Calculated properties

Task: estimate the HSE06 result for hexagonal zinc(II) selenide.
Answer: calculated direct band gap 2.491 eV
In experiments on it, the band gap is 2.8 eV (wurtzite).

Task: estimate the GW (G0W0 from PBE) result for bismuth telluride chloride (space group P6₃mc, No. 186).
Answer: calculated direct band gap 1.853 eV
Measurements on BiTeCl (P63mc) find a band gap of 0.77 eV (an absorption edge that doping may raise slightly, at 5 K, by infrared transmission, on thin flakes).

Q: What does PBEsol0 give for InSb₃Te₆ (space group R3m, No. 160) (remark: doubtful: the step to a band edge, which was taken from another method's bands, may not hold here)?
A: The calculated direct band gap is 0.933 eV.

Q: What does r2SCAN give for 6H-SiC (space group P63mc) (started as P63mc)?
A: The calculated direct band gap is 3.559 eV.
Measurements on SiC (cubic, F-43m) find a smallest direct gap of 6.0 eV (300 K).

Q: What does GW (G0W0 from PBE) give for hafnium orthosilicate (space group F4̄3m, No. 216) (-1.5% biaxial strain in the (001) plane)?
A: The calculated direct band gap is 6.919 eV.

Task: estimate the GLLB-SC result for β-yttrium pyrosilicate (space group C2/m, No. 12) (+0.75% biaxial strain in the (100) plane).
Answer: calculated direct band gap 8.875 eV

Task: estimate the GW (G0W0 from PBE) result for BTO (space group Pm3̄m, No. 221) (on the lattice of SrTiO3).
Answer: calculated direct band gap 3.296 eV
Experimentally, unstrained BaTiO3 (Pm-3m) has a band gap of 3.41 eV (thermal gap from high-temperature equilibrium conductivity (above 600 C), conductivity minimum vs PO2).

Task: estimate the HSE06@PBE result for Cd₆Te₅Se (space group P31m, No. 157) (+2.4% biaxial strain in the (0001) plane).
Answer: calculated direct band gap 1.110 eV

Task: estimate the HSE06@PBE result for brownmillerite Sr2In2O5 (space group Ima2) (+1.6% uniaxial strain along [100]).
Answer: calculated direct band gap 2.234 eV

Q: What does LAK give for Pb₃Hf₂ZrO₉ (space group P4/mmm, No. 123)?
A: The calculated direct band gap is 3.128 eV.

Q: What does PBE0@PBE give for hexagonal tungsten(VI) oxide (space group P6/mmm, No. 191) (at 10 GPa)?
A: The calculated direct band gap is 3.695 eV.
In experiments on WO3 (P21/c) at ambient pressure, the smallest direct gap is 3.5 eV (direct optical gap, photoelectrochemical).

Task: estimate the GFN1-xTB (tight binding) result for W₂MoS₃Se₃ (space group Cm, No. 8) (-1.6% biaxial strain in the (001) plane).
Answer: calculated direct band gap 1.728 eV

Task: estimate the PBE+D3(BJ) result for ordered W₀.₅Mo₀.₅Se₂ (space group P6̄m2, No. 187) (-0.75% biaxial strain in the (0001) plane).
Answer: calculated direct band gap 1.408 eV
Measurements on unstrained W0.5Mo0.5Se2 (alloy, P63/mmc) find a smallest direct gap of 1.6 eV (80 K, reflectance).

Q: What does PBEsol give for SiO2 (space group Fd-3m) (+1.2% uniaxial strain along [001])?
A: The calculated direct band gap is 5.455 eV.
Experimentally, unstrained SiO2 (P42/mnm) has an optical gap of 8.75 eV (single crystal, 290 K, optical absorption threshold).

Task: estimate the PBEsol result for Mg2SSe (space group P3m1).
Answer: calculated direct band gap 2.740 eV

Task: estimate the HSEsol result for Cd3In2SnO8 (space group Cm) (+1.6% biaxial strain in the (010) plane).
Answer: calculated direct band gap 1.574 eV

Task: estimate the HSE03 result for La₂Mn₂O₃Se₂ (space group I4/mmm, No. 139).
Answer: calculated direct band gap 2.783 eV and largest local spin magnetic moment μ_spin 4.007 μB
As measured, La2Mn2O3Se2 (I4/mmm) has an ordered moment of 4.223 μB (for Mn, 12 K, time-of-flight neutron powder diffraction).

Task: estimate the HSE06@PBE result for ordered SnS₀.₇₅Se₁.₂₅ (space group Cm, No. 8) (-1.5% biaxial strain in the (010) plane).
Answer: calculated direct band gap 1.221 eV

Q: What does HSE06@PBE give for CsKHfF₆ (space group P3m1, No. 156) (+2.4% biaxial strain in the (0001) plane, other dimensions held)?
A: The calculated direct band gap is 9.314 eV.

Task: estimate the rVV10 result for Sc2Ge2Te5 (space group P-3m1) (-3% biaxial strain in the (0001) plane, other dimensions held).
Answer: calculated direct band gap 0.790 eV

Task: estimate the HSE06@PBE result for Y₃GeN₃O₂ (space group Fmm2, No. 42) (+1.5% biaxial strain in the (001) plane).
Answer: calculated direct band gap 3.769 eV

Task: estimate the PBE0 result for KTaS3 (space group R3m) (at 8 GPa).
Answer: calculated direct band gap 2.615 eV

Q: What does PBEsol give for AlGa2N3 (space group Cc)?
A: The calculated direct band gap is 2.471 eV.
As measured, AlGa2N3 (alloy, P63mc) has a band gap of 4.09 eV (film, photoluminescence peak).

Q: What does r2SCAN give for Cs₂TiBr₃I₃ (space group R3m, No. 160)?
A: The calculated direct band gap is 1.242 eV.